First-principles data

Ta2WN3 (space group P-62m) by DFT-PBEsol => theoretical energy gap 0.00 eV
K2MnF4 (space group I4/mmm) by hybrid DFT (HSE06) => theoretical energy gap 4.76 eV
copper tungsten sulfide, two-dimensional crystal, in-plane uniaxial ε = +4%, ⊥ shortest lattice translation, other dimensions kept constant by DFT-PBEsol => effective mass of electrons 1.22 m_e
lead selenide, two-dimensional crystal, uniaxial strain εyy = +0.5%, y in-plane and ⊥ shortest lattice vector by GFN1-xTB (tight binding) => lowest zone-centre optic mode frequency (negative when imaginary) 42.38 cm-1
ordered Ta0.4Nb0.6N (space group P-6m2), biaxially strained by +1.6% in the (0001) plane by SCAN (remark: doubtful) => mean density of states in a window of roughly ±0.2 eV centred on EF 0.062 states/eV per atom
PdPtSi2 (space group Pmc21) by PW91 => mean density of states in a window of roughly ±0.2 eV centred on EF 0.255 states/eV per atom
rhombohedral germanium telluride by DFT-PBE => mean atomic volume 28.1 Å³ per atom [expt.: GeTe (Fm-3m): volume = 27.16 Å³/atom (diffraction)]
ordered In0.5Al0.5P (space group P3m1) by GW (G₀W₀@PBE) => theoretical energy gap 2.15 eV [expt.: In0.5Al0.5P (alloy, F-43m): smallest direct gap = 2.61 eV (film, 6e+17 carriers per cm³, p-type cladding layer in laser structure, photoreflectance)]
ScAl3N4 (space group Pm-3m) by DFT (r2SCAN) => cell length a 4.188 Å, ρ 4.112 g/cm3, average nearest-neighbor distance 2.094 Å
Sn2Se3Te (space group P3m1) by optB88-vdW (remark: doubtful: it includes the strain energy of another functional's geometry) => formation enthalpy -0.12 eV/atom
quicklime, biaxially strained by +1% in the (001) plane by DFT-PBE => ρ 3.240 g/cm3, average nearest-neighbor distance 2.406 Å, shortest Ca–neighbor distance in the first coordination shell 2.406 Å, longest Ca–neighbour distance in the first coordination sphere 2.444 Å, strain perpendicular to the (001) plane -0.548 % [expt.: unstrained CaO (lime, Fm-3m): density = 3.345 g/cm³ (299 K, X-ray cell volume)]
CsCl-type VMn, biaxially strained by -1% in the (001) plane by DFT-PBE => mean atomic volume 11.7 Å³ per atom [expt.: unstrained VMn (Pm-3m): volume = 12.19 Å³/atom (diffraction)]
GeBi2S2Te2 (space group I-4m2) by MACE-MPA-0 (machine-learned potential) => formation enthalpy -0.08 eV/atom
TaNbCrN3 (space group Imm2) by optB88-vdW => mean density of states in a window of roughly ±0.2 eV centred on EF 0.518 states/eV per atom, electron spin polarization in an energy window around EF 37.69 %, largest single-site spin moment (m_max) 2.491 Bohr magnetons
PbSi2C3 (space group P3m1) by MACE-MPA-0+D3(BJ) (machine-learned potential) => formation enthalpy 0.42 eV/atom
LaTiO2Se (space group P4/mmm) by DFT (LDA) => mean density of states in a window of roughly ±0.2 eV centred on EF 0.328 states/eV per atom
Zn2SnGeO6 (space group R3) by SevenNet-0 (machine-learned potential) => lowest zone-centre optic mode frequency (negative when imaginary) 99.28 cm-1
HfPtS2Se2, two-dimensional crystal, biaxial strain ε∥ = +3.2% by DFT-PBEsol (remark: doubtful) => valence band maximum below the vacuum level 5.91 eV
Sc2InN3 (space group P-3m1) by DFT-PBE => effective mass of electrons 0.36 m_e
TaTiRu2 (space group P4/mmm), biaxially strained by -1.5% in the (100) plane by DFT (LDA) => mean density of states in a window of roughly ±0.2 eV centred on EF 0.750 states/eV per atom, strain energy per atom 7.198 meV atom⁻¹, mean in-plane stress (negative in compression) -4.747 GPa
Ti2ZrS6 (space group P-3m1) by DFT (LDA) => lowest zone-centre optic mode frequency (negative when imaginary) 37.18 cm-1
TaV2WO8 (space group Cmm2), on the lattice of TaNb2WO8 by RPBE => total magnetic moment per atom 0.27 μB per atom
LaYNb2O8 (space group C2), +4.5% [100]/[010] shear strain by DFT-PBEsol => effective mass of electrons 1.29 m_e
VSe2 (space group P-3m1), +0.75% biaxial strain in the (0001) plane by PBE+D3(BJ) => mean atomic volume 18.9 Å³ per atom